Computed values

formula; symmetry; system; theory; remark; result; experiment
tetragonal ditantalum boride; #140; (101)-oriented surface; DFT-r2SCAN; -; specific surface energy 3.4 J/m2; -
BaZnTe2O7; Ama2; -; DFT-r2SCAN; -; "κL along a at 300 K (BTE, r2SCAN) 4.56 W/(m K); lattice thermal conductivity along the b axis at 300 K (BTE, r2SCAN) 1.73 W/(m K); c-axis phonon thermal conductivity κph at T = 300 K (Boltzmann transport equation, r²SCAN meta-GGA) 3.38 W/(m K); thermal-conductivity-weighted median phonon mean free path at 300 K from r2SCAN BTE calculations 27.2 nm; average lattice thermal conductivity κL at 300 K without isotope scattering (Boltzmann transport equation, r2SCAN) 3.24 W/(m K); four-phonon scattering rate of heat-carrying phonons normalized to their total rate at 300 K (Boltzmann equation, r2SCAN functional) 9.3 %"; -
orthorhombic CuGeAsTe; #24; -; r²SCAN+rVV10; -; E_f 0.0 eV/atom; -
hexagonal lanthanum indate; #185; -; strained cells' levels (r²SCAN, without spin-orbit coupling); -; deformation potential constant E1 for electrons 2.3 eV; -
defect chalcopyrite zinc indium selenide; -; -; DFT-HSE06; -; E_f -0.7 eV/atom; -
monoclinic Zr8O3N2; #12; -; Meep, on r²SCAN; -; "wire-grid polarizer extinction ratio at 365 nm 27.3 dB; wire-grid transmission for the passed polarisation at 365 nm 65 %"; -
trigonal SrCo2(PO4)2; #147; -; r²SCAN+U; -; calculated min. direct gap 4.10 eV; -
Mn3SiC; Cmcm; -; DFT-r2SCAN; -; incompressibility 187 GPa; -
CaBi4O9; P2/c; -; r²SCAN+rVV10; -; highest ²⁰⁹Bi NQR frequency 53.6 MHz; -
ZnGa2GeN4; I-42m; -; DFT-r2SCAN; -; lattice thermal conductivity along the most conductive direction at 300 K (BTE, r2SCAN) 88.79 W/(m K); -
trigonal MgSb4Te7; #164; -; HSE06+D3; -; net magnetic moment μ 0.0 Bohr magnetons per atom; -
KLi3TiO4; P-1; -; DFT-r2SCAN; -; "G 41 GPa; Young's modulus 101 GPa"; -
V2Mn3Al; P-3m1; (01-12) surface; DFT-r2SCAN; -; work function φ 3.7 eV; -
cubic ZrPdSn; #216; -; DFT-r2SCAN; -; incompressibility 129 GPa; -
hexagonal CaLa2Cu6; #191; -; r²SCAN with the coupling to phonons; -; Sommerfeld coefficient γ (r2SCAN, SOC-corrected where applicable) 18.42 mJ/(mol K²); -
tetragonal AgGaGeSe4; #82; -; r²SCANh; -; calculated band gap 2.2 eV; Ag0.5Ga0.5Ge0.5Se2 (alloy, I-42d): band gap = 1.86 eV
monoclinic ordered MgSnAs0.5P1.5; #5; -; r²SCAN+rVV10; -; net magnetic moment μ 0.0 Bohr magnetons per atom; -
monoclinic Ba2GeTe4; #11; -; DFT-HSE06; -; "calculated min. direct gap 1.30 eV; ρ 5.25 g/cm^3; energy above the convex hull of competing phases 27 meV atom⁻¹"; -
monoclinic NaCuNiSnO4; #10; -; Meep, on r²SCAN with the gap of HSE06; -; "wire-grid polarizer extinction ratio at 248 nm 21.0 dB; wire-grid transmission for the passed polarisation at 248 nm 52 %"; -
monoclinic CdGa4As4S; #8; -; r²SCANh; -; volume per atom 23 Å³/atom; -
cubic calcium pyroniobate; #227; -; TASK; -; calculated difference between the minimum direct gap and the fundamental gap with the TASK functional 0.00 eV; -
monoclinic TiTa5C3; #12; -; DFT-r2SCAN; -; volume per atom 14 Å³/atom; -
Mg14HgZnO16; P4/mmm; -; Boltzmann equation in r²SCAN; -; "mean relative phonon linewidth at 300 K (BTE, r2SCAN) 1.74 %; BTE-calculated mean phonon thermal conductivity κph at 300 K using the r²SCAN functional 7.49 W/(m K); mean phonon thermal conductivity κph at 300 K and 20 nm grain size calculated with the r2SCAN functional 3.83 W/(m K)"; -
cubic perovskite BZO; -; -; B3LYP; -; "electronic dielectric constant 4.21; lowest optical phonon frequency ω_opt(Γ) 98 cm-1; highest zone-centre phonon wavenumber with the longitudinal-optical (LO) correction 677 cm-1"; electronic permittivity = 4
ramsdellite-type titania; -; element: O, site: O2; the Bethe-Salpeter equation for an X-ray absorption spectrum (on r²SCAN's bands); at one of O's 2 sites; O K-edge XANES first-peak cross section (BSE) 2.18 Mb; -
BeZnSn2As4; I-42m; -; DFT-HSE06; -; volume per atom 24 Å³/atom; -
Y2Be2GeO7; P-421m; -; Boltzmann equation in the hybrid HSE06; -; "relative weight of the Wigner coherence term in κ_lat at 300 K (BTE with the HSE06 hybrid functional) 12.00 %; mode-averaged phonon linewidth normalized by frequency at 300 K with the HSE06 hybrid functional 2.4 %; average lattice thermal conductivity at 300 K from the Boltzmann transport equation (HSE06) 4.69 W/(m K)"; -
rhombohedral MgHfN2; #166; -; DFT-r2SCAN; -; volume per atom 11 Å³/atom; -
tetragonal Al2GeS; #122; -; DFT-r2SCAN; -; "ρ 3.01 g/cm^3; energy above the convex hull of competing phases 41 meV atom⁻¹; atomization energy per atom 4.01 eV/atom"; -
Mg4TeS3; R3m; -; DFT-r2SCAN; -; r2SCAN-calculated ε_inf 4.18; -
zinc-blende AlAs; F-43m; -; DFT-HSE06; -; "calculated min. direct gap 2.85 eV; ρ 3.69 g/cm^3; energy above the convex hull of competing phases -615 meV atom⁻¹"; smallest direct gap = 3.03 eV (zinc blende, 300 K), density = 3.79 g/cm³ (298 K)
orthorhombic Ba2TiS4; #62; -; r²SCAN+rVV10; -; E_f -2.1 eV/atom; -